Calculations on ordered In<sub>0.5</sub>Ga<sub>0.5</sub>P [#156] (ε<sub>biax</sub> = +0.8% in the (0001) plane) with PBEsol yield a volume of 23.0 Å³/atom. Calculations on La<sub>3</sub>Al [#221] with r2SCAN (remark: doubtful: it includes the strain energy of another functional's geometry) yield an energy of formation of -0.21 eV/atom. With HSE06, we obtain for In<sub>3</sub>Cu<sub>5</sub>O<sub>4</sub> [#3] a calculated band gap of 0.00 eV. Calculations on ordered Si<sub>0.5</sub>Ge<sub>2.5</sub>P<sub>4</sub> [#6] with PET-OMat-S (machine-learned potential) yield an energy of formation of 0.19 eV/atom. Calculations on Na3SbS3 [R3c] (at 2 GPa) with PET-OMat-S (machine-learned potential) yield a volume of 21.9 Å³/atom. Calculations on W2GeSiO8 [C2/m] with PBE yield a density of 8.175 g/cm³, a mean distance to the nearest neighbour of 1.856 Å, a lattice constant a of 9.325 Å, a lattice constant b of 5.559 Å, a lattice constant c of 4.678 Å and a β of the conventional cell of 92.34 °. Calculations on cubic V<sub>4</sub>GaS<sub>8</sub> with r2SCAN yield a largest spin moment on one atom of 1.265 μB. In the lab, V4GaS8 (R3m) shows an ordered moment of 0.3 μB (for V, the larger of two sites' moments, at 1.5 K, by neutron diffraction, on a powder). Calculations on a two-dimensional crystal of CrMoO<sub>6</sub> (biaxial in-plane strain ε = +0.5%) with LDA+U yield a calculated band gap of 1.05 eV. Calculations on Nb3SnS8 [Imm2] with optB86b-vdW (remark: doubtful: it includes the strain energy of another functional's geometry) yield an energy of formation of -0.90 eV/atom. With PBEsol, we obtain for Zn<sub>2</sub>Sb [#129] a density of states within about 0.2 eV of the Fermi level of 0.447 states/eV per atom. Calculations on CaCu5-type LaNi5 [P6/mmm] with LDA yield a density of states within about 0.2 eV of the Fermi level of 1.002 states/eV per atom, a spin polarisation near the Fermi level of -22.91 % and a largest spin moment on one atom of 0.283 μB. With HSE06, we obtain for ZrSi5Ge6 [P3m1] a calculated band gap of 0.50 eV. With SevenNet-0+D3(BJ) (machine-learned potential), we obtain for HfSiO<sub>4</sub> [#166] an energy of formation of -2.90 eV/atom. When HfSiO4 (I41/amd) is measured, the formation enthalpy is -2050 kJ/mol (powder, 298 K, drop solution calorimetry). Calculations on dhcp Al [P63/mmc] with PET-MAD-S 1.6 (machine-learned potential) yield a lowest optical phonon at the zone centre (negative if imaginary) of 94.10 cm⁻¹. Calculations on ordered Si<sub>0.5</sub>Ge<sub>0.125</sub>Sn<sub>0.375</sub> [#8] with SCAN yield a density of states within about 0.2 eV of the Fermi level of 0.097 states/eV per atom. Calculations on ordered W<sub>0.75</sub>Mo<sub>0.25</sub>O<sub>3</sub> [#99] (ε<sub>biax</sub> = +0.75% in the (001) plane) with PBEsol yield a volume of 14.1 Å³/atom. Calculations on InAlAsSb [#25] with PBE yield a bulk modulus of 48 GPa. Calculations on ordered InSb<sub>0.25</sub>As<sub>0.75</sub> [#215] (strained +2.25% in shear between [110] and [001]) with PBEsol yield an energy relative to the unstrained cell of 1.265 meV/atom and a shear stress of 0.662 GPa. Calculations on CoNi7Al8 [Pmmm] with EAM (force field) yield a volume of 11.4 Å³/atom. With PET-OMat-S (machine-learned potential), we obtain for LuAu<sub>3</sub>Al<sub>7</sub> [#167] (+0.5% uniaxial strain parallel to [11-20]) an energy relative to the unstrained cell of 0.185 meV/atom and a uniaxial stress, positive in tension of 0.669 GPa. With GW (G0W0@PBE), we obtain for LiHF<sub>2</sub> [#166] a calculated band gap of 12.69 eV. With HSE06, we obtain for ZnBi2O6 [Pmn21] a calculated smallest direct gap of 0.652 eV. Measurements on ZnBi2O6 (P42/mnm) find a band gap of 1.8 eV (approximate, n-type conductor). With PBE, we obtain for Hf<sub>2</sub>ZrTiO<sub>8</sub> [#12] (-2.25% (001) biaxial strain, out-of-plane dimension fixed) a mean in-plane stress, positive in tension of -11.88 GPa. With PET-OMat-S+D3(BJ) (machine-learned potential), we obtain for InAlO<sub>3</sub> [#194] (at p = 3 GPa) a volume of 10.9 Å³/atom. With PBE+U, we obtain for InFeMo2O8 [P1] a largest spin moment on one atom of 3.750 μB. With LDA, we obtain for Rb<sub>2</sub>Zn<sub>3</sub>N<sub>2</sub>Te [#191] a calculated smallest direct gap of 0.756 eV. Calculations on Cu<sub>2</sub>Mn<sub>5</sub>Si<sub>4</sub>O<sub>14</sub> [#2] with PBE+U yield a largest spin moment on one atom of 4.610 μB. Calculations on SnMoTe4 [P21/m] (at 4 GPa) with r2SCAN+rVV10 yield a density of states within about 0.4 eV of the Fermi level of 0.398 states/eV per atom. With PBE, we obtain for Ba<sub>2</sub>TiSnO<sub>6</sub> [#123] (+4.5% (001) biaxial strain, out-of-plane dimension fixed) a calculated band gap of 0.87 eV. With MACE-MPA-0+D3(BJ) (machine-learned potential), we obtain for MgCdZnO<sub>3</sub> [#8] (+3% uniaxial strain parallel to [001]) an energy relative to the unstrained cell of 1.689 meV/atom and a uniaxial stress, positive in tension of 1.438 GPa. With PBE+D3(BJ), we obtain for AlB3P4 [Imm2] (remark: doubtful) a lattice constant b of 13.48 Å. Calculations on a two-dimensional crystal of GeSe (uniaxially strained in-plane by +1.6%, normal to a shortest lattice vector) with PBE (remark: doubtful) yield an electron affinity of 3.83 eV.